DFT results

* AlGa₅N₅P (P3m1), shear strain of +1.5% between the [11̄00] and [112̄0] directions: DFT-PBEsol computed electronic band gap 0.00 eV
* Mo₂O₉Sr₃ (R3̄c), at a pressure of 3 GPa: DFT (LDA) computed electronic band gap 2.65 eV
* AlGa₂N₄Y (I4̄): HSE06@PBE computed electronic band gap 3.21 eV
* Cl₃Cr₂I₃ (Amm2): HSE03 computed electronic band gap 1.67 eV
* CsLiNb2O6 (R32): HSE06@PBE computed electronic band gap 3.39 eV
* LaNbO₄ (P4̄m2), lattice parameters set to YNbO₄ values: DFT-PBEsol computed electronic band gap 1.09 eV [measured: LaNbO4 (C2/c): optical gap = 4.35 eV (from a fit that allows for excitons, at an unstated temperature, by diffuse reflectance, on a powder)]
* B3 BeS: PBEsol+U computed electronic band gap 2.91 eV [measured: band gap = 5.5 eV]
* S₂Se₄Sn₃, nanosheet, uniaxial strain of +1% in the sheet plane, transverse to the shortest primitive vector: HSE06@PBE computed electronic band gap 1.73 eV
* Ca₂H₆Os (Fm3̄m): DFT-PBEsol computed electronic band gap 2.65 eV
* In₆O₁₂W (R3̄), +1% [11̄00] uniaxial strain: rev-vdW-DF2 computed electronic band gap 2.00 eV
* Cu₂In₂SSe₃ (C2), +1.5% (100) biaxial strain: DFT-PBEsol computed electronic band gap 0.00 eV [measured: CuInS0.5Se1.5 (alloy, I-42d): band gap = 1.0 eV (film, spray pyrolysis)]
* HfO₆SnSr₂ (Fm3̄m): HSE06@PBE computed electronic band gap 5.85 eV
* RbAgI2 (P-3m1): PBE+D3(BJ) computed electronic band gap 2.10 eV
* Al₄S₂SeTe (P3m1): r²SCAN+rVV10 computed electronic band gap 0.64 eV
* rutile (O₂Ti): LDA+U computed electronic band gap 2.27 eV [measured: band gap = 3.02 eV (rutile, direct)]
* BaHfIn₂O₆ (P4/mmm): DFT-HSE06 computed electronic band gap 2.30 eV
* Al₄C₄Zr (P3̄m1): DFT-r2SCAN computed electronic band gap 0.00 eV
* Cu₃Sn (Fm3̄m), lattice parameters set to Ni₃Sn values: DFT-PBE computed electronic band gap 0.00 eV [measured: unstrained Cu3Sn (Cmcm): band gap = 0 eV (metallic, no gap)]
* CdHgTe2 (P3m1): LDA (VWN) computed electronic band gap 0.00 eV
* BGaP₂ (P3m1), -1% (0001) biaxial strain: GW (G₀W₀@PBEsol) computed electronic band gap 0.85 eV
* InAlPAs (Pmm2): GW (G₀W₀@PBEsol) computed electronic band gap 1.68 eV
* CdO₆Zn₅ (Cm), +2.4% (100) biaxial strain: PBE0@PBE computed electronic band gap 2.66 eV
* AlNb₃ (Pm3̄n), lattice parameters set to Nb₃Pb values: DFT-PBE computed electronic band gap 0.00 eV [measured: unstrained AlNb3 (Pm-3n): band gap = 0 eV (a metal, no gap)]
* Cl₆LuY, nanosheet, +1.5% in-plane biaxial strain: HSE06@PBE computed electronic band gap 6.91 eV
* Se₂Si (P6₂22): HSE06@PBE computed electronic band gap 1.77 eV [measured: Se2Si (phase not stated): band gap = 2.4 eV]
* GeO₄Si (P6̄m2): optB88-vdW computed electronic band gap 4.20 eV
* N₂VW (P3m1): PW91 computed electronic band gap 0.00 eV
* H₂KNaTe₂ (Pm), +3.6% strain along the [010] axis, no transverse cell relaxation: DFT-PBE computed electronic band gap 2.11 eV
* PbCd3S4 (R3m): DFT-PBEsol computed electronic band gap 1.28 eV
* CsTlF2 (P4/mmm), on the lattice of CsKF2: HSEsol computed electronic band gap 3.98 eV
* R8 Si (R-3), +1% biaxial strain in the (0001) plane: SCC-DFTB (tight binding) computed electronic band gap 0.69 eV [measured: unstrained Si (diamond, Fd-3m): band gap = 1.12 eV (300 K)]
* Ge₇Si (P3m1), +1% (0001) biaxial strain: GFN1-xTB (tight binding) (remark: doubtful: so small a gap may close between the k-points) computed electronic band gap 0.09 eV